Within PBE0, Cl₄MnNa₂ (space group #55) (collinear AFM, moments changing sign from one (010) plane to the next) is found to have a computed minimum direct band gap of 5.976 eV and a largest local magnetic moment (spin contribution) of 4.588 μ_B.

Within PW91, FeWZn₂ (space group #123) is found to have a D(E) averaged from about 0.2 eV below to about 0.2 eV above E_F of 0.484 states/eV per atom, an average Fermi velocity of 4.637 10⁵ m/s, a DOS spin polarization near E_F of -2.22 % and a largest local magnetic moment (spin contribution) of 2.451 μ_B.

Within GGA-PBEsol, Pb2ZrTiO6 (space group P4/mmm) (remark: doubtful: the differences between the cells may be largely numerical noise or rounding) is found to have a direction-averaged hole mass m_h (harmonic mean) of 0.427 m₀.

Within PBE+U, CoFMg₂O₃ (space group #62) is found to have a largest local magnetic moment (spin contribution) of 2.970 μ_B.

Within GGA-PBEsol, wurtzite SeZn (remark: doubtful) is found to have an average high-frequency dielectric constant of 7.243 and a polarization-averaged long-wavelength refractive index of 2.691. Experiment gives SeZn (F-43m) a refractive index of 2.42 (at 7000 nm). Experiment gives SeZn (zincblende, F-43m) an electronic permittivity of 6.1.

IrMn₃ (space group #194) (+0.8% (112̄0) biaxial strain) was studied in GGA-PBEsol, where its D(E) averaged from about 0.2 eV below to about 0.2 eV above E_F equals 1.089 states/eV per atom, its E_strain equals 2.765 meV per atom and its direction-averaged in-plane stress σ_ip (positive for tension) equals 4.903 GPa.

Within GGA-PBE, GeN₈PbSi₃Sn (space group #6) (-2% (001) biaxial strain) is found to have a computed bandgap energy of 0.98 eV.

C₆GeSi₅ (space group #156) was studied in PET-OMAD-S+D3(BJ) (machine-learned potential), where its VRH shear modulus G equals 170.9 GPa, its E_VRH equals 405.0 GPa, its elastic stiffness constant C11 equals 462.8 GPa, its elastic stiffness constant C12 equals 116.8 GPa, its elastic stiffness constant C13 equals 63.29 GPa and its elastic stiffness constant C33 equals 515.9 GPa.

Within GFN1-xTB (tight binding), ordered Sn₀.₂₅Ge₀.₆₂₅Si₀.₁₂₅ (space group #160) (-3% equibiaxial strain in (0001), other strain components zero) is found to have an E_strain of 21.15 meV per atom and a direction-averaged in-plane stress σ_ip (positive for tension) of -4.599 GPa.

Within PET-MAD-S 1.6 (machine-learned potential), AsCCsY₂ (space group #99) (+1% equibiaxial strain in (001), other strain components zero) is found to have an E_strain of 2.303 meV per atom and a direction-averaged in-plane stress σ_ip (positive for tension) of 1.038 GPa.

Within PBE0@PBE, HfO₆Pb₂Sn (space group #160) is found to have a computed bandgap energy of 5.22 eV.

Within MACE-MPA-0 (machine-learned potential), Pd3Ni5Si8 (space group Pm) is found to have a compression modulus of 157 GPa.

MnCoB2 (space group P21/m) was studied in GGA-PBE, where its mass density equals 6.994 g cm⁻³, its mean nearest-neighbor separation equals 1.961 Å, its cell length a equals 4.008 Å, its b-axis length equals 3.018 Å, its lattice parameter c equals 5.319 Å and its conventional-cell β equals 90.63 deg.

CdHg₂ (space group #191) was studied in WC (remark: doubtful), where its D(E) averaged from about 0.2 eV below to about 0.2 eV above E_F equals 0.331 states/eV per atom and its average Fermi velocity equals 10.98 10⁵ m/s.

I₂Mn (space group #12) (under uniaxial strain of +0.8% in the [010] direction) was studied in DFT-LDA (remark: doubtful), where its effective mass of electrons equals 1.12 m₀.

ordered CdS₀.₅Se₀.₅ (space group #123) was studied in GGA-PBE, where its volume equals 22.3 Å³ per atom.

ordered CdS₀.₅Te₀.₅ (space group #160) was studied in PET-OMAD-S (machine-learned potential), where its compression modulus equals 47 GPa.

Within rev-vdW-DF2, AlBN₂ (space group #25) is found to have a direction-averaged hole mass m_h (harmonic mean) of 1.625 m₀.

Within r²SCAN, TiGeSiO6 (space group P2) (-3.6% uniaxial strain along [001], other dimensions held) is found to have a direction-averaged hole mass m_h (harmonic mean) of 2.376 m₀ and a tension-positive uniaxial stress of -5.018 GPa.

Within DFT-LDA, GeO₄Sn₂Zn (space group #8) is found to have an effective mass of electrons of 0.44 m₀.

Within GGA-PBEsol, ordered W₀.₈Mo₀.₂N (space group #187) (under uniaxial strain of +0.5% in the [0001] direction) is found to have a volume of 10.1 Å³ per atom.

tistarite (O₃Ti₂) (+2% (101̄0) biaxial strain) was studied in PW91, where its volume equals 10.7 Å³ per atom. Experimentally, unstrained O3Ti2 (R-3c) has a volume of 10.44 Å³/atom (diffraction).

Within MACE-MPA-0 (machine-learned potential), AlGaO₃ (space group #148) (under uniaxial strain of -2% in the [112̄0] direction) is found to have an E_strain of 3.729 meV per atom and a tension-positive uniaxial stress of -6.356 GPa.

Within SevenNet-l3i5 (machine-learned potential), As₅Ga₆Sb (space group #156) (+3% (112̄0) biaxial strain) is found to have an E_strain of 13.67 meV per atom and a direction-averaged in-plane stress σ_ip (positive for tension) of 2.867 GPa.

ordered Mg₀.₂₅Zn₀.₇₅O (space group #121) (-1.2% (001) biaxial strain) was studied in rigid-ion Morse (force field), where its volume equals 11.7 Å³ per atom.

Within TPSS, cubic perovskite CdF₃Rb (+2.25% shear, axes [001] and [110]) (remark: doubtful) is found to have a direction-averaged hole mass m_h (harmonic mean) of 1.038 m₀.

Within PET-OMat-S (machine-learned potential), YScBN3 (space group Imm2) (remark: without LO-TO splitting) is found to have a highest-frequency Γ mode without LO–TO splitting of 676 cm^-1.

Within DFT-LDA, Al₂FeLa₃O₉ (space group #123) (-3% (001) biaxial strain) (remark: doubtful) is found to have a net magnetization of 0.16 Bohr magnetons per atom.

AlInN₅Sc₃ (space group #8) was studied in SevenNet-l3i5+D3(BJ) (machine-learned potential), where its compression modulus equals 209 GPa.

SiSeH2 (space group P4/mmm) was studied in rev-vdW-DF2, where its lowest q = 0 optical phonon frequency ν_opt (minus sign if imaginary) equals -44.17 cm^-1.

MgPb (space group Pmma) was studied in GGA-PBEsol, where its D(E) averaged from about 0.2 eV below to about 0.2 eV above E_F equals 0.416 states/eV per atom and its average Fermi velocity equals 11.64 10⁵ m/s.

Within PBE+D3(BJ), InGaSeTe (space group P-6m2) (+1% biaxial strain in the (0001) plane) is found to have an out-of-plane strain normal to (0001) of -0.649 %.